{"compound": "SnO2 (tin(IV) oxide)", "space_group": "No. 152", "method": "DFT (PBEsol)", "energy per atom referenced to the P6222 structure [meV/atom]": -94.41}
{"compound": "delta-tantalum(III) nitride", "method": "DFT-LDA", "average Fermi velocity [10⁵ m/s]": 10.47}
{"compound": "CuPH4", "space_group": "No. 65", "method": "rev-vdW-DF2", "theoretical E_gap [eV]": 0.00}
{"compound": "CaB6", "space_group": "Pm-3m", "method": "CHGNet 0.3.0 (machine-learned potential)", "remark": "without LO-TO splitting", "highest phonon wavenumber at q = 0 (without LO–TO splitting) [cm⁻¹]": 1320, "experiment": "highest zone-centre phonon 1291 cm⁻¹ (13 K, Raman scattering)"}
{"compound": "RuCo2NiSi8", "space_group": "No. 47", "method": "MACE-MPA-0 (machine-learned potential)", "formation enthalpy [eV atom⁻¹]": -0.42}
{"compound": "Nb3VC3Si", "space_group": "No. 156", "method": "r2SCAN meta-GGA", "volume per atom [Å^3/atom]": 12.0}
{"compound": "ScInSe2Te", "space_group": "No. 160", "method": "r2SCAN+rVV10", "mh* (harmonic average over directions) [m0]": 0.360}
{"compound": "CsOs2O6", "space_group": "No. 227", "system": "at 12 GPa", "method": "r2SCAN+D3(BJ)+SOC", "density of electronic states g(E) within roughly 0.4 eV on either side of the Fermi level [states/eV per atom]": 0.523}